First-principles data

1. Pb4MgSe2Te3 (I4mm): r2SCAN+rVV10 computed minimum vertical band gap 0.735 eV
2. ordered Mg<sub>0.25</sub>Cd<sub>0.25</sub>Hg<sub>0.5</sub>Se (I-42m): SG4 (remark: doubtful: the gap is so narrow that the bands may be inverted) hole effective mass (harmonic mean over directions) 0.073 m0
3. Cu<sub>8</sub>In<sub>2</sub>SnPbSb<sub>4</sub> (Cmmm), same cell size and shape as Au<sub>8</sub>In<sub>2</sub>SnPbSb<sub>4</sub>: r2SCAN D(E) averaged from about 0.4 eV below to about 0.4 eV above E<sub>F</sub> 0.515 states/eV per atom
4. V3Ni (Pm-3n), +1.2% biaxial strain in the (001) plane: r2SCAN (remark: doubtful) strain-induced change in total energy 4.882 meV/atom
5. SrPbNb4O12 (P2/m), on the lattice of BaSrNb4O12: r2SCAN mean NN distance 1.986 Å, mean bond length between the Pb site and its 10 nearest neighbours 2.806 Å
6. FeCoNi6 (Cmcm), -0.5% biaxial strain in the (010) plane: MACE-MPA-0 (machine-learned potential) strain-induced change in total energy 0.516 meV/atom, mean in-plane stress (negative in compression) -1.517 GPa
7. Ga<sub>2</sub>Al<sub>4</sub>P<sub>3</sub>As<sub>3</sub> (Pm), ε<sub>biax</sub> = -1.5% in the (001) plane, all other strains zero: r2SCAN hole effective mass (harmonic mean over directions) 0.272 m0, strain-induced change in total energy 6.500 meV/atom, mean in-plane stress (negative in compression) -3.290 GPa
8. FeSi2 (Cmce), at 4 GPa: r2SCAN+rVV10 volume 11.9 Å³/atom [experiment: FeSi2 (Cmce) at ambient pressure: volume = 12.54 Å³/atom (diffraction)]